Computed values

| Crystal | Space group | System | Theory | Remark | Result | expt. |
|---|---|---|---|---|---|---|
| CsGeI2Br | Pmmm, No. 47 | [100] axis strained uniaxially by -2% | PBE | - | hole mass (harmonic mean over directions) 0.352 m_e; energy relative to the unstrained cell 1.362 meV/atom; uniaxial stress, positive in tension -0.515 GPa | - |
| Co4GeSi3 | R3 | - | PBEsol | - | volume 11.0 Å³ per atom | - |
| BaFe2NbO6 | R3, No. 146 | - | SevenNet-0 (machine-learned potential) | - | bulk modulus 93 GPa | - |
| Hf2ZrTiS8 | I-42m | - | PBE | - | calculated smallest direct gap 0.743 eV | - |
| Sc3BAl2N6 | Amm2, No. 38 | - | r2SCAN | - | volume 11.2 Å³ per atom | - |
| Ba2Co2OS2F2 | I4/mmm | - | PBEsol | - | volume 16.8 Å³ per atom | - |
| Ag3Bi | P-6m2, No. 187 | - | PBEsol | - | formation energy 0.20 eV per atom | - |
| Pt3PdGeSi3 | Pm | - | PBE | - | shortest distance from Ge to its first shell of neighbours 2.528 Å; longest distance from Ge to its first shell of neighbours 2.933 Å | - |
| B2 CdAu | Pm-3m, No. 221 | - | PW91 | doubtful | mean Fermi velocity 15.38 10⁵ m/s | - |
| HfTiVN3 | P-3m1, No. 164 | ordering with P-3m1 symmetry, 0% of pairs unlike | PBEsol | - | volume 9.7 Å³ per atom | - |
| TiPt4Al | F-43m | - | r2SCAN+rVV10 | doubtful: it includes the strain energy of another functional's geometry | formation energy -0.38 eV per atom | - |
| CaZn2P2 | P-3m1, No. 164 | - | PBE+D3 | - | hole mass (harmonic mean over directions) 0.226 m_e | - |
| silver indium telluride | R-3m, No. 166 | - | PBEsol | - | bulk modulus 62 GPa | AgInTe2 (I-42d): bulk modulus 34.01 GPa (powder) |
| MgZn5O6 | P3m1, No. 156 | (10-10) plane strained biaxially by +1.6% | PBE | - | lattice constant c 16.08 Å; density 4.927 g/cm³; mean distance to the nearest neighbour 2.009 Å; shortest distance from Mg to its first shell of neighbours 1.990 Å; longest distance from Mg to its first shell of neighbours 2.013 Å; strain normal to the (10-10) plane -1.618 % | - |
| antimony phosphide | - | atomically thin sheet, +4.5% in-plane biaxial strain | PBE | doubtful | ionization energy 4.54 eV | - |
| HfZrS2Se2 | C2, No. 5 | - | PBEsol | - | static dielectric constant 8.4 | - |
| dicalcium nitride | R-3m, No. 166 | pressure: 3 GPa | LDA | - | density of states within about 0.2 eV of the Fermi level 0.324 states/eV per atom; mean Fermi velocity 4.268 10⁵ m/s | - |
| high-temperature clinoenstatite (magnesium metasilicate) | - | +3% biaxial strain parallel to (001), zero out-of-plane strain | r2SCAN | - | mean distance to the nearest neighbour 1.707 Å; shortest distance from Mg to its first shell of neighbours 2.019 Å; longest distance from Mg to its first shell of neighbours 2.443 Å | - |
| CdGeO2Br2 | Pmm2, No. 25 | pressure: 1.5 GPa | PBE+D3(BJ) | - | lattice constant a 3.402 Å; lattice constant b 3.665 Å; lattice constant c 8.805 Å; density 5.699 g/cm³; mean distance to the nearest neighbour 2.181 Å; shortest distance from Cd to its first shell of neighbours 2.201 Å | - |
| InAlSb2 | P3m1, No. 156 | - | LDA | - | volume 31.2 Å³ per atom | - |
| Eu2Ni12Ga5 | R-3m | - | PBE+U | - | volume 13.9 Å³ per atom | - |
| Ru3MnO8 | C2/m, No. 12 | - | PET-OMat-S (machine-learned potential) | - | bulk modulus 193 GPa | - |
| SmLaCrGa6 | F-43m, No. 216 | - | PBE | - | lattice constant a 8.984 Å; density 6.958 g/cm³; mean distance to the nearest neighbour 2.680 Å | - |
| InAlN2 | P3m1, No. 156 | pressure: 3 GPa | PBE | - | volume 13.0 Å³ per atom | - |
| Al2PAs | F-43m, No. 216 | - | SevenNet-l3i5 (machine-learned potential) | - | shear modulus (Hill average) 35.60 GPa; Young's modulus (Hill average) 92.64 GPa; highest zone-centre vibration of the computed cell 396.2 cm⁻¹; energy relative to the P-4m2 order 1.786 meV/atom | - |
| Ga2AlN3 | Cm | +4.5% biaxial strain in the (100) plane | HSE06@PBE | - | calculated band gap 3.09 eV | Ga2AlN3 (alloy, P63mc): band gap 4.09 eV (film, photoluminescence peak) |
| WMo3Se8 | P-6m2, No. 187 | [0001]–[11-20] shear strain: +4.5% | GFN1-xTB (tight binding) | - | energy relative to the unstrained cell 0.896 meV/atom; shear stress 0.301 GPa | - |
| cobalt digermanide | Cmce, No. 64 | - | PBEsol | - | volume 14.1 Å³ per atom | - |
| Zr3TeSe3S2 | R3, No. 146 | - | PBEsol | doubtful: the gap is so narrow that the bands may be crossed or inverted | calculated band gap 0.14 eV | - |
| tungsten phosphide | P-6m2, No. 187 | - | PBE | - | formation energy -0.41 eV per atom | - |
| NbAl5 | P6322, No. 182 | - | AM05 | - | volume 16.0 Å³ per atom | - |
| MgIn2HfO6 | P-3m1 | - | PBEsol | doubtful | hole mass (harmonic mean over directions) 1.506 m_e | - |